With PBE+D3(BJ), we obtain for trigonal Ga<sub>4</sub>N<sub>3</sub>P in P3m1, trigonal (remark: doubtful: the cell may not be fully relaxed) a V/N of 17.8 Å3/atom. With DFT (LDA), we obtain for delafossite CuInO<sub>2</sub> a V/N of 13.3 Å3/atom. In experiments on it, the volume is 13.60 Å³/atom (diffraction). Calculations on orthorhombic cesium lanthanum zirconium oxide (CsLaZr<sub>2</sub>O<sub>6</sub>) in Amm2, orthorhombic with DFT-PBE yield a V/N of 15.0 Å3/atom. With DFT-PBE, we obtain for CuSn4 in Ccce (+2% biaxial strain in the (001) plane) a V/N of 25.1 Å3/atom.